Computed values

Crystal, Space group, Case, Method, Remark, Result, observed
trigonal Cu2FeOF5, P3_1, -, PBE+U, -, magnetization M 0.3 μB/atom, -
tetragonal KCuH3, I4/mcm, -, PBE+D3(BJ), -, mean atomic volume 11 Å³ per atom, -
tetragonal hafnium oxide, -, -, HSE06@PBE, -, computed bandgap 6.5 eV, "HfO2 (monoclinic, P21/c): band gap 5.7 eV"
SrBi2O6, P-31m, -3% uniaxial strain along [0001], MACE-MPA-0 (machine-learned potential), without LO-TO splitting, maximum zone-center phonon frequency (no LO-TO splitting) 580 1/cm, -
BiSbSeTe2, -, "two-dimensional (2D) nanosheet, +3.2% uniaxial strain in its plane, at right angles to a shortest lattice vector", r2SCAN meta-GGA, -, hole effective mass (harmonic mean over directions) 0.496 m₀, -
trigonal MgCdSSe, P3m1, -2.4% biaxial strain in the (10-10) plane, DFT (PBEsol), doubtful, average electronic part of the relative permittivity 5.684; long-wavelength index of refraction (isotropic average) 2.384, -
orthorhombic SnSiO4, Pmma, at 1.5 GPa, DFT (PBE), -, computed lowest direct band-gap energy E_dir 2.249 eV, -
tetragonal Al5P4As, I-4, -3% biaxial strain in the (001) plane, DFT (PBEsol), -, CBM effective mass 0.32 m₀, -
orthorhombic NaNbO3 (sodium niobate), Amm2, -, DFT-LDA, -, average electronic part of the relative permittivity 5.349, -
orthorhombic MnFeNi2, Pmmm, +3.38% shear strain between [001] and [010], DFT (PBEsol), -, nearest-neighbor distance averaged over all atoms 2.450 Å; shortest Fe–X distance (X in the first shell) 2.450 Å; maximum first-shell Fe–neighbour separation r_max 2.509 Å, -
CaMg2Bi2, P-3m1, -, WC, -, mean atomic volume 30 Å³ per atom, "volume 29.57 Å³/atom (173 K, diffraction)"
trigonal NbTa2C3, P-3m1, -, DFT (PBEsol), -, mean atomic volume 11 Å³ per atom, -
TiHfCN, P4/mmm, +2% biaxial strain in the (001) plane, MS2, -, mean atomic volume 11 Å³ per atom, -
trigonal WMo3S3Se5, P3m1, -2.4% biaxial strain in the (0001) plane, GFN1-xTB (tight binding), doubtful: it relaxed to a cell whose proportions differ from the given one's by over 8%, CBM effective mass 1.17 m₀, -
rhombohedral Zn8Se7Te, R3m, +0.75% uniaxial strain along [0001], DFT (PBEsol), -, mean ε_trans -0.182 %, -
rhombohedral AuAg3In, R3m, +0.75% biaxial strain in the (0001) plane, r2SCAN meta-GGA, -, ε⊥ (normal to the (0001) plane) -0.784 %, -
rhombohedral PtCu4Al2, R3m, -1.6% uniaxial strain along [0001], EAM (force field), -, E_strained − E_unstrained 1.556 meV per atom; uniaxial stress (tension positive) -2.350 GPa, -
HfZrTi2Si8, Cm, -, DFT (PBE), -, mean atomic volume 15 Å³ per atom, -
AlN (aluminum nitride), -, -0.75% biaxial strain in the (0001) plane, HSE06@PBE, -, computed bandgap 5.6 eV, "unstrained AlN (2H, P63mc): band gap 6.2 eV (direct)"
monoclinic InAg7O4, C2/m, +2.25% biaxial strain in the (001) plane, DFT (PBEsol), -, maximum first-shell O–neighbour separation r_max 2.285 Å; ε⊥ (normal to the (001) plane) -4.006 %, -
rhombohedral Cd2Hg2S3Se, R3m, -, r2SCAN+rVV10, doubtful: the gap is so narrow that the bands may be inverted, CBM effective mass 0.04 m₀, -
trigonal NbSn2O6, P-3m1, -, DFT (PBE), -, lowest optical phonon frequency at Γ (imaginary shown as negative) -43.35 1/cm, -
L12 Pd3Fe, Pm-3m, -1.2% biaxial strain in the (001) plane, MEAM (force field), -, E_strained − E_unstrained 2.041 meV per atom; mean in-plane normal stress in the tension-positive convention -1.968 GPa, -
orthorhombic SbGaB2N4, Amm2, -, MACE-MPA-0 (machine-learned potential), doubtful: it relaxed to a cell whose proportions differ from the given one's by over 8%, mean atomic volume 10 Å³ per atom, -
monoclinic SnGeSiN4, Pm, "+4.5% biaxial strain in the (100) plane, other dimensions held", DFT (PBE), -, hole effective mass (harmonic mean over directions) 1.407 m₀; E_strained − E_unstrained 57.92 meV per atom; mean in-plane normal stress in the tension-positive convention 14.45 GPa, -
tetragonal Fe2Co2Pd, I4mm, -, rSCAN, doubtful: it includes the strain energy of another functional's geometry, enthalpy of formation -0.1 eV atom⁻¹, -
trigonal Pb5HgS3Te3, P3m1, -, PET-MAD-S 1.6 (machine-learned potential), -, enthalpy of formation -0.4 eV atom⁻¹, -
rock-salt strontium selenide, Fm-3m, -, PBE+D3(BJ), -, hole effective mass (harmonic mean over directions) 0.420 m₀, -
orthorhombic CoZnSiO4, Imma, -, PET-OMat-S (machine-learned potential), -, mean atomic volume 10 Å³ per atom, -
rhombohedral InGaZnO4 (IGZO), R3m, +2.4% biaxial strain in the (0001) plane, DFT (PBE), -, E_strained − E_unstrained 9.933 meV per atom; mean in-plane normal stress in the tension-positive convention 5.219 GPa, -
B2 TiCu, Pm-3m, -, DFT-LDA, -, mean atomic volume 14 Å³ per atom, TiCu (P4/mmm): volume 14.08 Å³/atom (diffraction)
tetragonal Al3In, I4/mmm, +1% biaxial strain in the (001) plane, DFT-LDA, -, "near-Fermi-level density of states (DOS, window half-width ≈ 0.2 eV) 0.426 states/eV per atom; average Fermi velocity 13.80 10⁵ m/s", -